monoclinic SrPTe₃ (space group P2₁/c, No. 14), H interstitial (Hᵢ) by r2SCAN+rVV10 with HSE06 band edges => (−/+) level relative to the valence band maximum 0.97 eV, (−/+) level's depth below the conduction band minimum 0.88 eV
cubic Ba₂ZrTiO₆ (space group Fm-3m, No. 225), Zr antisite on the Ti site (Zr_Ti), growth conditions giving the lowest defect formation energy by r2SCAN with HSE06 band edges => energy of defect formation with the Fermi level at the gap centre 0.19 eV
monoclinic SiS₂ (space group P2₁/c, No. 14) by r2SCAN+rVV10 => V/N 22.9 Å³ per atom [observed: SiS2 (I-42d): volume = 21.34 Å³/atom (diffraction)]
Li2MgSi (space group P-43m), Mg vacancy, site 3c at 0 0.5 0.5, in the growth that favours it most by r2SCAN with HSE06 band edges => energy of defect formation with the Fermi level at the gap centre -0.37 eV
L12 ZrPt₃ (space group Pm-3m, No. 221), (111) surface plane, ZrPt₃-terminated, with ZrPt₃ beneath by r2SCAN meta-GGA => workfunction 5.04 eV
monoclinic ordered Hf₀.₅Zr₀.₅O₂ (space group Pc, No. 7), W–vacancy complex (W_Hf–Va_O), alloy with ordered site occupancy by HSE06 hybrid DFT => (3+/4+) level relative to the valence band maximum 2.99 eV, (3+/4+) level's depth below the conduction band minimum 2.59 eV, (2+/3+) level relative to the valence band maximum 3.24 eV, (2+/3+) level's depth below the conduction band minimum 2.34 eV, (+/2+) level relative to the valence band maximum 3.39 eV, (+/2+) level's depth below the conduction band minimum 2.20 eV
ScAg2In (space group Fm-3m), (110) surface, ending in ScAg2In over ScAg2In by r2SCAN meta-GGA => Δz of surface Sc (positive away from the slab center) -0.04 Å, Δz of surface Ag (positive away from the slab center) 0.04 Å, Δz of surface In (positive away from the slab center) 0.01 Å
4H-SiC (space group P63mc), vacancy of Si next to interstitial O by r2SCAN meta-GGA (remark: v_Si–O_i(0) can rearrange into a lower defect; v_Si–O_i can rearrange into a lower defect; v_Si can rearrange into a lower defect) => association energy ((Va_Si–Oᵢ)⁰ formed from Va_Si⁰ + Oᵢ⁰, energy released on pairing) 3.20 eV
Zn0.938Cu0.062O (space group P63mc), random alloy by r2SCAN meta-GGA => E_mix 10.5 meV atom⁻¹, interaction parameter Ω 0.358 eV per shared site, net spin magnetic moment per atom 0.03 μB per atom, theoretical density 5.73 g/cc, relative excess volume V^E/V_Vegard 0.1 %
tetragonal CuAlGeS₄ (space group I-4, No. 82), S-site N (N_S) by r2SCAN with HSE06 band edges => (−/0) level relative to the valence band maximum 1.17 eV, (−/0) level's depth below the conduction band minimum 1.80 eV
orthorhombic Sr₃AlSb₃ (space group Cmce, No. 64), Al antisite on the Sb site (Al_Sb), Wyckoff position 8f (0, 0.21, 0.39), at the chemical potential limit most favorable to the defect by r2SCAN+rVV10 with HSE06 band edges => defect formation energy ΔHD,q (q = +2, EF = EV) 2.02 eV, defect formation energy ΔHD,q (q = +1, EF = EV) 1.78 eV, defect formation energy ΔHD,q (q = 0, EF = EV) 1.96 eV, defect formation energy ΔHD,q (q = -1, EF = EV) 2.43 eV, defect formation energy ΔHD,q (q = -2, EF = EV) 3.76 eV
orthorhombic ordered BaSe₀.₈S₀.₂ (space group Immm, No. 71), (010) surface plane, Ba₅Se₄S-terminated, with Ba₅Se₄S beneath, from the bulk band edges by HSE06 hybrid DFT => ionization potential (IP) 4.89 eV
ZnRhF5 (space group C2/c), interstitial Zn by HSE06 hybrid DFT (remark: further charges may be stable) => (+/2+) level relative to the valence band maximum 2.38 eV, (+/2+) level's depth below the conduction band minimum 0.85 eV
tetragonal CdSiSb₂ (space group I-42d, No. 122), Sb antisite on the Si site (Sb_Si) by HSE06 hybrid DFT => (0/+) level relative to the valence band maximum 0.94 eV, (0/+) level's depth below the conduction band minimum 0.00 eV
trirutile CoSb₂O₆, (100) surface plane, terminated by 3 O, with CoSb₂ beneath by r2SCAN+U => energy of occupied surface states above the valence band maximum 0.19 eV, mean of the two principal surface stresses (tension positive) 1.5 N/m
anti-Ruddlesden-Popper Ca₄Sb₂O (space group I4/mmm, No. 139), O antisite on the Sb site (O_Sb), growth conditions giving the lowest defect formation energy by r2SCAN+rVV10 with HSE06 band edges => defect formation energy ΔHD,q (q = +1, EF = EV) 1.12 eV, defect formation energy ΔHD,q (q = 0, EF = EV) 2.43 eV, defect formation energy ΔHD,q (q = -1, EF = EV) 3.89 eV